Task: estimate the r2SCAN meta-GGA result for tetragonal calcium hexafluoroarsenate (Ca(AsF6)2) in I-42d.
Answer: electronic permittivity 1.82, ionic permittivity 1.95, refractive index 1.35, birefringence 0.019, reflectance below the gap 0.022 and electronic polarisability 12.1 Å³ per formula unit

Task: estimate the r²SCAN and r²SCAN+rVV10 result for tetragonal CdKAs in P4/nmm.
Answer: electronic permittivity 8.46, ionic permittivity 7.17, refractive index 2.91, birefringence 0.672, reflectance below the gap 0.238 and electronic polarisability 13.8 Å³ per formula unit

Q: What does r²SCAN and HSE06 give for triclinic Cu3Na2Ge4O12 in P-1?
A: The electronic permittivity is 3.24, the ionic permittivity is 5.64, the refractive index is 1.80, the birefringence is 0.143, the reflectance below the gap is 0.082 and the electronic polarisability is 26.3 Å³ per formula unit.

Task: estimate the r2SCAN meta-GGA result for monoclinic calcium nitride (Ca3N2) in C2/m.
Answer: electronic permittivity 5.62, ionic permittivity 14.0, refractive index 2.37, birefringence 0.085, reflectance below the gap 0.165 and electronic polarisability 12.4 Å³ per formula unit

Task: estimate the HSE06 hybrid DFT result for arsenopyrite-type iridium pernitride.
Answer: electronic permittivity 13.5, refractive index 3.68, birefringence 0.534, reflectance below the gap 0.328 and electronic polarisability 5.29 Å³ per formula unit

Q: What does r2SCAN meta-GGA give for rhombohedral RhLa3O6 in R-3?
A: The electronic permittivity is 5.10, the ionic permittivity is 11.9, the refractive index is 2.26, the birefringence is 0.130, the reflectance below the gap is 0.149 and the electronic polarisability is 21.4 Å³ per formula unit.

Q: What does r²SCAN and r²SCAN+rVV10 give for GaSe2 in P1?
A: The electronic permittivity is 8.57, the ionic permittivity is 3.92, the refractive index is 2.93, the birefringence is 0.945, the reflectance below the gap is 0.241 and the electronic polarisability is 12.7 Å³ per formula unit.

Task: estimate the HSE06 hybrid DFT result for trigonal RhMgAgF6 in P-31c.
Answer: electronic permittivity 2.49, refractive index 1.58, birefringence 0.035, reflectance below the gap 0.050 and electronic polarisability 9.88 Å³ per formula unit

Q: What does r²SCAN+U and HSE06 give for rhombohedral HfIn2MnO6 in R3?
A: The electronic permittivity is 4.10, the ionic permittivity is 10.4, the refractive index is 2.02, the birefringence is 0.060, the reflectance below the gap is 0.115 and the electronic polarisability is 15.2 Å³ per formula unit.

Q: What does HSE06 hybrid DFT give for cubic tin(IV) sulfide (SnS2) in Fd-3m?
A: The electronic permittivity is 6.19, the refractive index is 2.49, the birefringence is 0.000, the reflectance below the gap is 0.182 and the electronic polarisability is 10.8 Å³ per formula unit.
Experiment gives SnS2 (CdI2 type, P-3m1) a size of the birefringence of 0.69 (single crystal, at 690 nm). Experiment gives SnS2 (P-3m1) an electronic permittivity of 5.7 (along c, infrared reflectivity) and a refractive index of 2.16 (along c).

Task: estimate the HSE06 hybrid DFT result for ZnGaAlSe4 in I-4.
Answer: electronic permittivity 5.92, refractive index 2.43, birefringence 0.029, reflectance below the gap 0.174 and electronic polarisability 25.1 Å³ per formula unit

Task: estimate the r2SCAN meta-GGA result for orthorhombic ZrSr2O4 in Pbam.
Answer: electronic permittivity 3.80, ionic permittivity 22.0, refractive index 1.95, birefringence 0.092, reflectance below the gap 0.104 and electronic polarisability 12.1 Å³ per formula unit

Task: estimate the r²SCAN+U and HSE06 result for triclinic TiFeBi2O6 in P1.
Answer: electronic permittivity 5.81, ionic permittivity 35.3, refractive index 2.41, birefringence 0.109, reflectance below the gap 0.171 and electronic polarisability 19.0 Å³ per formula unit

Task: estimate the r2SCAN meta-GGA result for orthorhombic Rb6Si10O23 in Amm2.
Answer: electronic permittivity 2.37, ionic permittivity 4.09, refractive index 1.54, birefringence 0.006, reflectance below the gap 0.045 and electronic polarisability 46.0 Å³ per formula unit

Q: What does HSE06 hybrid DFT give for tetragonal MnNaCs2F6 in I4/mmm?
A: The electronic permittivity is 2.30, the refractive index is 1.52, the birefringence is 0.034, the reflectance below the gap is 0.042 and the electronic polarisability is 12.0 Å³ per formula unit.

Q: What does r2SCAN meta-GGA give for M-type lutetium tantalate?
A: The electronic permittivity is 4.41, the ionic permittivity is 14.8, the refractive index is 2.10, the birefringence is 0.120, the reflectance below the gap is 0.126 and the electronic polarisability is 9.01 Å³ per formula unit.
When LuTaO4 (M'-type fergusonite, P2/a, P2/c) is measured, the electronic permittivity is 4.18 (ceramic, 300 K, infrared reflectivity fit).